First-principles data

Compound & Space group & System & Theory & Remark & Computed minimum direct band gap [eV] & experimental value \\
\hline
ordered InTe$_{0.5}$Se$_{0.5}$ & Cm, monoclinic & -2.4% uniaxial strain along [100] & PBE+D3(BJ) & - & 0.336 & - \\
tetragonal BTO & P4mm, tetragonal & at 4 GPa & PW91 & - & 2.244 & BaTiO3 (tetragonal, P4mm) at ambient pressure: smallest direct gap = 3.05 eV (single crystal, 298 K, from k^2 extrapolation, optical absorption edge) \\
LiNbO3-type lithium tantalate & - & started as Cc & PBE0@PBE & - & 6.281 & smallest direct gap = 4.9 eV (298 K) \\
ordered Mg$_{0.25}$Zn$_{0.75}$O & R3m, rhombohedral & -1% uniaxial strain along [1-100] & DFT-PBEsol & - & 0.975 & Mg0.25Zn0.75O (alloy, wurtzite, P63mc): band gap = 3.8 eV (film, 300 K, optical absorption) \\
ordered MoS$_{0.25}$Se$_{1.75}$ & P3m1, trigonal & +1% biaxial strain in the (0001) plane & rev-vdW-DF2 & - & 0.857 & - \\
MoWO6 & P4mm & +2.4% biaxial strain in the (110) plane & HSE06@PBE & doubtful: the cells may differ in a second way, such as a distortion that only some of them made, so their differences needn't come from the stated change & 1.410 & - \\
AuAlSe$_{2}$ & P6$_{3}$/mmc, hexagonal & - & DFT-PBE & - & 1.113 & - \\
KHAs2O6 & P21/c & - & HSE06@PBE & - & 4.585 & - \\